SnSSe (P6_3mc) | LDA+SOC | calculated Eg 0.48 eV [lab value: SnSSe (alloy, P-3m1): band gap 1.59 eV (nanostructure, diffuse reflectance)]
NbPd3Au5 intermetallic (Imm2) | BLYP | calculated Eg 0.00 eV
AuAlSnSe4 (I-4) | PBEsol | calculated Eg 0.47 eV
ordered Si2.5Ge0.5C2 (Imm2), +2% strain applied along the [100] axis | LAK | calculated Eg 0.00 eV
H2VO3 (C2/c), in the ferromagnetic phase | HSE06+D3(BJ) | calculated Eg 3.01 eV
CaGe2S3 (I4/mmm) | HSE06 | calculated Eg 0.97 eV
HfGe7N8O4 (Imm2) | r²SCAN | calculated Eg 0.46 eV
indium zirconium iodide (In2ZrI6) (P-31m), under an applied pressure of 3 GPa | HSE06 | calculated Eg 0.59 eV
ordered NbS0.5Se0.5Te (P3m1) | HSE06+D3(BJ) | calculated Eg 0.00 eV
Ni2BC (Pm) | HSE06 | calculated Eg 0.00 eV
MgMn4Se2Te3 (I-4m2), spins alternating (110) planes | PBEsol | calculated Eg 0.95 eV
plutonium iridium silicide (PuIr2Si2) (P4/nmm), +0.75% strain applied along the [110] axis | r²SCAN (remark: not the ground state) | calculated Eg 0.00 eV